Computed values

Q: What does r2SCAN+D4 give for Cu2BiSbS4 (P3m1)?
A: The volume is 21 Å^3/atom.

Task: estimate the HSE06 result for Ga6Li3N7 (R-3m).
Answer: volume 10 Å^3/atom

Q: What does r2SCAN+rVV10 give for TaTiO4 (P2/m)?
A: The volume is 12 Å^3/atom.

Task: estimate the r2SCAN+rVV10 result for hexagonal DyO3H3.
Answer: volume 8 Å^3/atom
Experiment gives it a volume of 8.74 Å³/atom (diffraction).

Q: What does r2SCAN+U give for HoMn2O4 (P2/m)?
A: The volume is 13 Å^3/atom.

Task: estimate the r2SCAN+rVV10 result for Al7Te10 (R32) (spin-paired calculation).
Answer: volume 32 Å^3/atom

Q: What does r2SCAN give for hexagonal TaSi2?
A: The volume is 14 Å^3/atom.
Experimentally, TaSi2 (P6222) has a volume of 14.47 Å³/atom (diffraction).

Task: estimate the r2SCAN result for Ru2Ni8PrLa (Pmmm).
Answer: volume 15 Å^3/atom